DFT results

LAK run on Cd2Hg3SeTe4 (Imm2), (100) surface, 6.8 Å film finished: CBM depth below vacuum = 3.93 eV
LAK run on barite-type barium selenate(100) surface, 13.7 Å film finished: CBM depth below vacuum = 1.88 eV
DFT-PBEsol run on monoclinic TlBS3(010) surface (P2_1/c), 17.6 Å film finished: CBM depth below vacuum = 3.05 eV
DFT-PBEsol run on CaInAlO4 (R3m), (11-20) surface, 8.5 Å film finished: CBM depth below vacuum = 3.00 eV
DFT-PBEsol run on arsenic trisulfide, V_S^0 (site 2 of 2) in a sheet, 30-atom cell finished: CBM depth below vacuum = 3.94 eV
DFT-PBEsol run on cadmium telluride(110) surface, 11.6 Å film finished: CBM depth below vacuum = 3.93 eV [measured: CdTe (F-43m): electron affinity 4.28 eV]
hybrid DFT (HSE06) run on Al4P2AsSb (R3m), (11-20) surface, 6.1 Å film finished: CBM depth below vacuum = 4.83 eV
DFT (LDA) run on Sn2SSe (Amm2), sheet, 3 layers (remark: doubtful) finished: CBM depth below vacuum = 3.96 eV
hybrid DFT (HSE06) run on AlBN2, free-standing 2D crystal finished: CBM depth below vacuum = 1.67 eV
DFT-PBEsol run on rhombohedral potassium lutetium tetrafluoride(11-20) surface (R-3m), 7.7 Å film finished: CBM depth below vacuum = 1.32 eV
PBE0@PBE run on zinc oxide(10-10) surface, 5.7 Å film finished: CBM depth below vacuum = 4.09 eV [measured: electron affinity 4.6 eV ((10-10) face)]
hybrid DFT (HSE06) run on rhombohedral InAlSbBi(11-20) surface (R3m), 4.6 Å film finished: CBM depth below vacuum = 3.52 eV
HSE06@PBE run on orthorhombic LiAgF2(100) surface (Pmn2_1), 9.4 Å film finished: CBM depth below vacuum = 4.70 eV
DFT-PBEsol run on tetragonal ordered Ga0.2Al0.8P(100) surface (I-4), 13.0 Å film finished: CBM depth below vacuum = 4.77 eV
DFT (LDA) run on rhombohedral cadmium iodide (R3m), free-standing 2D crystal, 1 layer finished: CBM depth below vacuum = 4.23 eV
PBE0@PBE run on trigonal ordered Cd0.5Zn0.5S(11-20) surface (P3m1), 3.9 Å film finished: CBM depth below vacuum = 2.92 eV
HSE06@PBE run on orthorhombic yttrium niobate(010) surface (Imm2), 13.2 Å film finished: CBM depth below vacuum = 2.38 eV
RPBE run on beta-bismuth arsenate(001) surface, 5.9 Å film finished: CBM depth below vacuum = 4.59 eV
PBE0@PBE run on wurtzite cadmium sulfide(10-10) surface (P6_3mc), 14.3 Å film finished: CBM depth below vacuum = 3.97 eV [measured: CdS (P63mc): electron affinity 4.6 eV]
DFT-PBE run on trigonal B3N2P(11-20) surface (P3m1), 6.9 Å film finished: CBM depth below vacuum = 4.44 eV
DFT-PBEsol run on monoclinic ordered Sn0.5Ge0.5Te(010) surface (Cm), 6.5 Å film finished: CBM depth below vacuum = 4.26 eV
revPBE+D3(BJ) run on orthorhombic Hg2ZnTe3(100) surface (Imm2), 9.1 Å film finished: CBM depth below vacuum = 4.07 eV
DFT (LDA) run on BiSbSeTe2, free-standing 2D crystal (remark: doubtful) finished: CBM depth below vacuum = 4.82 eV
DFT (r2SCAN) run on rhombohedral perovskite cesium germanium chloride(11-20) surface, 11.6 Å film finished: CBM depth below vacuum = 2.77 eV